First-principles data

tetragonal Nb2CuSi2 in P4/mbm, spin-orbit: if heavy
functional: isotropic Eliashberg theory in r²SCAN
r2SCAN-based isotropic Migdal–Eliashberg critical temperature corrected for spin-orbit interaction where applicable: 10.7 K

tetragonal La2Mn2O3Se2 in I4/mmm
functional: r2SCAN
G: 45 GPa
Young's modulus of elasticity: 114 GPa

tetragonal CuGa3P2Se2 in P-4m2
functional: r2SCAN
κL along a at 300 K (BTE, r2SCAN): 12.51 W/(m·K)
lattice thermal cond. κ_latt ∥ b (T = 300 K, r2SCAN, Boltzmann eq.): 12.51 W/(m·K)
r2SCAN BTE lattice thermal conductivity along c at 300 K: 6.89 W/(m·K)
phonon mean free path at 50% cumulative lattice thermal conductivity at 300 K (BTE, r2SCAN): 168.0 nm
isotropic average of the lattice thermal conductivity tensor at 300 K without isotopic disorder (phonon Boltzmann equation, r2SCAN meta-GGA): 10.85 W/(m·K)
four-phonon scattering rate of heat-carrying phonons normalized to their total rate at 300 K (Boltzmann equation, r2SCAN functional): 12.4 %

CuAu-ordered InAlAs2 in P-4m2
functional: r²SCAN+rVV10
κL along a at 300 K (BTE, r2SCAN): 27.00 W/(m·K)
lattice thermal cond. κ_latt ∥ b (T = 300 K, r2SCAN, Boltzmann eq.): 27.00 W/(m·K)
r2SCAN BTE lattice thermal conductivity along c at 300 K: 20.08 W/(m·K)
phonon mean free path at 50% cumulative lattice thermal conductivity at 300 K (BTE, r2SCAN): 201.8 nm
isotropic average of the lattice thermal conductivity tensor at 300 K without isotopic disorder (phonon Boltzmann equation, r2SCAN meta-GGA): 24.75 W/(m·K)
four-phonon scattering rate of heat-carrying phonons normalized to their total rate at 300 K (Boltzmann equation, r2SCAN functional): 13.8 %

orthorhombic niobium(IV) iodide in Cmc21
functional: r²SCAN+rVV10
maximum directional lattice thermal conductivity at 300 K from the Boltzmann transport equation with r2SCAN: 2.83 W/(m·K)

monoclinic MnCo3Ga4 in Cm
functional: r2SCAN
remark: the magnetic order is undecided
magnetic moment: 0.91 μ_B/atom

ZrAu in Cmcm, (101) surface
functional: r²SCAN+rVV10
surface energy γ: 1.65 J/m^2

hexagonal AuHg in P63/mmc
functional: r2SCAN
calculated E_gap: 0.00 eV

cubic Sc4Ru7Ge6 in Im-3m
functional: r2SCAN
V/N: 15.7 Å³/atom

Bi2CuO4 in P4/ncc
functional: r²SCAN+rVV10
site magnetic moment (max.): 0.62 μ_B
saturation magnetization: 0.00 T
energy gain of the FM state over the most stable alternative spin configuration: -12 meV per magnetic atom
measured: ordered moment 0.85 μB (for Cu, by neutron diffraction)

Sc3Co2In4 in P-6
functional: PBEsol
V/N: 18.5 Å³/atom

rhombohedral boron subarsenide in R-3m
functional: r²SCAN+rVV10
bulk modulus K: 193 GPa
measured: bulk modulus 150 GPa (powder, 300 K, synchrotron X-ray diffraction in a diamond anvil cell)

monoclinic Pr2C2H in C2/c
functional: r2SCAN
volumetric mass density: 5.56 g/cc
formation energy with respect to competing phases: -1 meV/atom
electronic DOS g(EF): 0.29 per eV per atom

monoclinic Li3Mg8Ag(40-1) slab in C2/m
functional: r2SCAN
E_vac − EF: 3.79 eV

FeSiB in C2/m
functional: r²SCAN, for the best-conducting or the mean polarisation
remark: above a zero of ε1 at 0.59 eV that is too damped to count
energy of the lowest-lying plasmon mode for the most conducting or the mean polarization: 23.15 eV

orthorhombic ThMnSi2 in Cmcm
functional: r2SCAN
V/N: 18.4 Å³/atom